{"compound": "ThCoH3", "space_group": "Pm-3m", "method": "r2SCAN meta-GGA", "enthalpy of formation [eV/atom]": -0.25}
{"compound": "AgCN", "space_group": "R3m", "method": "r2SCAN meta-GGA", "enthalpy of formation [eV/atom]": 0.47, "measured": "formation enthalpy = 146 kJ/mol (298 K, tabulated standard enthalpy)"}